HSE06 predicts that HfSnS4 (space group No. 164) has a computed smallest direct gap of 2.468 eV. r2SCAN gives Ta2Nb4S15 (space group No. 8) a computed band gap of 0.48 eV. Measurements on Ag2O (Pn-3m) find a highest zone-centre phonon of 540 cm⁻¹ (powder, 300 K, far-infrared absorption). LDA gives cubic Ag2O (space group Pn-3m) (remark: without LO-TO splitting) a top optical phonon of 604 cm⁻¹. PBE gives LaYTaNbO8 (space group P2) (-0.75% biaxial strain in the (001) plane) a volume of 13.2 Å³ per atom. HSE06@PBE gives Mg3ZnS4 (space group No. 221) a computed smallest direct gap of 1.206 eV. In experiments on CdO (Fm-3m), the volume is 12.95 Å³/atom (diffraction). PBE+D3(BJ) predicts that CdO (space group Fm-3m) has a volume of 13.1 Å³ per atom. HSE06@PBE predicts that CdHg2Zn2S5 (space group No. 44) has a computed smallest direct gap of 1.538 eV. PBEsol predicts that LaTaN2O (space group Fmmm) (+2% uniaxial strain along [010]) (remark: doubtful) has a mean electron mass of 0.34 electron masses.